Calculated properties

Crystal  Symmetry  System  Method  Calculated direct gap Eg,dir [eV]  experimental value
ordered Mg₀.₂₅Zn₀.₇₅O  Pm  under uniaxial strain of -1.5% in the [001] direction  DFT-PBEsol  1.216  Mg0.25Zn0.75O (alloy, wurtzite, P63mc): band gap = 3.8 eV (film, 300 K, optical absorption)